Ti-Co-Pt compound TiCo₂Pt (P4/mmm), -1.5% biaxial strain in the (001) plane by PBEsol+SOC -> average DOS within approximately ±0.2 eV of the Fermi level 0.880 states/eV per atom, largest on-site spin moment 1.082 μB, magnitude of the largest atomic orbital magnetic moment 0.066 μB
Zr2AuAg (Pmmm) by OFR2 -> average DOS within approximately ±0.2 eV of the Fermi level 1.015 states/eV per atom, mean magnitude of the group velocity on the Fermi surface 4.458 10⁵ m/s
Zr-Ag-Au-Al compound Zr₃Ag₂AuAl₃ (P6̄2m) by HSE06 -> average DOS within approximately ±0.2 eV of the Fermi level 0.388 states/eV per atom
Zr-Ti-Zn-Ga compound ZrTiZnGa (I4̄m2) by HSE03+SOC -> average DOS within approximately ±0.2 eV of the Fermi level 0.677 states/eV per atom, mean magnitude of the group velocity on the Fermi surface 3.510 10⁵ m/s
L12 Fe3Pt (Pm-3m), +2.4% biaxial strain in the (110) plane, other dimensions held by LDA (VWN) -> average DOS within approximately ±0.2 eV of the Fermi level 1.207 states/eV per atom, mean magnitude of the group velocity on the Fermi surface 2.888 10⁵ m/s, spin polarization P close to the Fermi level -63.53 %, largest on-site spin moment 2.763 μB; vs experiment: unstrained Fe3Pt (Pm-3m): ordered moment = 2.7 μB (for Fe)
Sc-Y compound Sc₂Y (P6/mmm) by OFR2 -> average DOS within approximately ±0.2 eV of the Fermi level 2.118 states/eV per atom, mean magnitude of the group velocity on the Fermi surface 1.983 10⁵ m/s
Sr2PdCuP2 (P-6m2) by r2SCAN -> average DOS within approximately ±0.2 eV of the Fermi level 0.195 states/eV per atom
V2MoCr (Fm-3m) by revTPSS -> average DOS within approximately ±0.2 eV of the Fermi level 0.841 states/eV per atom, mean magnitude of the group velocity on the Fermi surface 5.115 10⁵ m/s
TaF₄ (tantalum fluoride) (I4/mmm), -3% biaxial strain in the (001) plane by LDA -> average DOS within approximately ±0.2 eV of the Fermi level 0.504 states/eV per atom, elastic strain energy 33.70 meV per atom, mean in-plane stress (negative in compression) -15.21 GPa
PbCoCu₂O₄ (lead cobalt copper oxide) (P4/mmm) by optB86b-vdW -> average DOS within approximately ±0.2 eV of the Fermi level 0.563 states/eV per atom, spin polarization P close to the Fermi level -67.25 %, largest on-site spin moment 1.337 μB
CrAs₂ (chromium arsenide) (C2/m), +4.5% uniaxial strain along [001] by r2SCAN -> average DOS within approximately ±0.2 eV of the Fermi level 0.274 states/eV per atom, elastic strain energy 19.91 meV per atom, uniaxial tensile stress (negative in compression) 9.358 GPa
Cd-Ti-Mo compound CdTi₂Mo (P4/mmm) by WC -> average DOS within approximately ±0.2 eV of the Fermi level 0.915 states/eV per atom, mean magnitude of the group velocity on the Fermi surface 3.063 10⁵ m/s